At the GGA-PBEsol level, Au2MgSiO4 in #12 (remark: without LO-TO splitting) shows a highest phonon wavenumber at q = 0 (without LO–TO splitting) of 721 cm^-1.
According to HSE06 hybrid DFT, BaPdSiGe2 in #107 has a calculated electronic band gap of 0.00 eV.
At the BLYP level, RbNaCaH4 (rubidium sodium calcium hydride) in #107 shows a frequency of the lowest Γ-point optical mode (negative values denote imaginary frequencies) of -206.8 cm^-1.
At the GGA-PBEsol level, RuSn2 in I4/mcm (-1% biaxial strain in the (110) plane) shows a cell volume per atom of 19.0 Å^3/atom. As measured, unstrained RuSn2 (I4/mcm) has a volume of 19.37 Å³/atom (diffraction).